crystal  space group  experiment  functional  volume per atom [Å^3/atom]
RbK2CuF8  P2/m  -  r2SCAN meta-GGA  15.8
hexagonal intermetallic La3Mg3PdIn2  P-62m, No. 189  -  r2SCAN meta-GGA  27.3
monoclinic strontium scandium tungsten oxide (Sr2ScWO6)  P2_1/c, No. 14  -  r2SCAN+U  13.0
Sc2MnSi2  P4/mbm  -  r2SCAN meta-GGA  17.2
rhombohedral intermetallic Sc3Zn7Ga2  R-3m, No. 166  -  r2SCAN meta-GGA  16.4
trigonal copper indium selenide (CuInSe2)  P3m1, No. 156  CuInSe2 (I-42d): volume 24.29 Å³/atom (diffraction)  r2SCAN+rVV10  24.2
Cs3AgMn2Cl9  P-3m1  -  r2SCAN+U+rVV10  26.3
monoclinic InSr2SbO6  C2/m, No. 12  -  r2SCAN meta-GGA  13.4